Computed values

Y2Sc2AlN5 [R3m, No. 160] by PW91 (remark: doubtful: it includes the strain energy of another functional's geometry) → formation energy -1.85 eV atom⁻¹
TiCuAl2 [R3m, No. 160] by DFT-PBE (remark: doubtful) → unscreened plasma frequency along c 2.344 eV
Cs3KV2F12 [P-4m2, No. 115] by PBE+U → magnetic moment 0.11 μB per atom
alpha-quartz-type carbon dioxide by DFT-PBE (remark: doubtful: it includes the strain energy of another functional's geometry) → formation energy -0.82 eV atom⁻¹
InBN2 [P3m1, No. 156] by PET-OMAD-S (machine-learned potential) (remark: without LO-TO splitting) → highest Γ-point phonon frequency 1132 1/cm
HfW2CN2 [P3m1, No. 156], at a pressure of 3 GPa by DFT-r2SCAN → volume change -0.900 %
wurtzite GaSb [P63mc], +2.4% biaxial strain in the (0001) plane by DFT-PBEsol → average volume per atom 29.6 Å³ per atom
K2Ag8Te3Se3 [Pmm2, No. 25] by DFT-PBEsol → average volume per atom 24.4 Å³ per atom
Cd3ZnN [Pm-3m, No. 221] by PET-OMat-S (machine-learned potential) → lowest zone-center optical phonon frequency (negative if imaginary) -43.72 1/cm
CdHgTe2 [P3m1, No. 156], strained +3.6% in shear between [11-20] and [1-100] by DFT-PBE → theoretical bandgap 0.00 eV
defect chalcopyrite zinc indium selenide, (001) in-plane biaxial strain of +2.25% by DFT-r2SCAN (remark: without LO-TO splitting) → highest Γ-point phonon frequency 209 1/cm
BaPbZr2O6 [Pmm2, No. 25], (001) in-plane biaxial strain of +1% by DFT-r2SCAN → unit cell dimension a 4.231 Å, b-axis lattice constant 8.454 Å, lattice parameter c 4.191 Å, density 6.901 g/cm³, average nearest-neighbor distance 2.202 Å, shortest center-to-vertex distance in the Ba coordination polyhedron 2.908 Å
MnFeCoGe [F-43m, No. 216] by DFT-r2SCAN → theoretical bandgap 0.00 eV; vs experimental value: band gap 0 eV (metallic, no gap)
SiGe [P-3m1], +4.5% biaxial strain in the (0001) plane by LAK → average volume per atom 24.0 Å³ per atom
CsCl-type TiRu by DFT-PBE → unit cell dimension a 3.081 Å, density 8.458 g/cm³, average nearest-neighbor distance 2.668 Å; vs experimental value: a = 3.06 Å (CsCl type)
Co2InNi [Cmmm, No. 65] by revTPSS (remark: doubtful: it includes the strain energy of another functional's geometry) → formation energy 0.26 eV atom⁻¹
Al2S3 (aluminium sulfide) [R-3c, No. 167], (0001) in-plane biaxial strain of +2% by HSE06@PBE → theoretical bandgap 3.41 eV; vs experimental value: unstrained Al2S3 (α, P61): band gap 4.1 eV (300 K)
WS2 [P63/mmc], -2% biaxial strain in the (0001) plane by PET-OMat-S+D3(BJ) (machine-learned potential) → strain energy 12.57 meV per atom, average in-plane stress (tensile positive) -5.938 GPa
BiCuSeO [P4/nmm, No. 129], at a pressure of 10 GPa by DFT-HSE06 → theoretical bandgap 1.35 eV; vs experimental value: BiCuSeO (ZrSiCuAs type, P4/nmm) at ambient pressure: band gap 0.82 eV
Mg5ZnO6 [C2/m, No. 12] by SevenNet-0 (machine-learned potential) → formation energy -2.50 eV atom⁻¹
In4Se3S [P-6m2, No. 187] by PBE+D3(BJ) → average volume per atom 28.2 Å³ per atom
β-diniobium nitride [P-31m, No. 162], (0001) in-plane biaxial strain of +1.2% by DFT-PBEsol → out-of-plane strain ε_⊥ for the (0001) orientation -1.041 %
HgIn2Se4 (mercury indium selenide) [Aem2, No. 39] by DFT-PBEsol (remark: doubtful: the gap is so narrow that the bands may be inverted) → effective mass of electrons 0.05 m₀
K2GeAs2 [Ibam], +3% biaxial strain in the (001) plane by MACE-MPA-0 (machine-learned potential) → strain energy 8.906 meV per atom, average in-plane stress (tensile positive) 1.357 GPa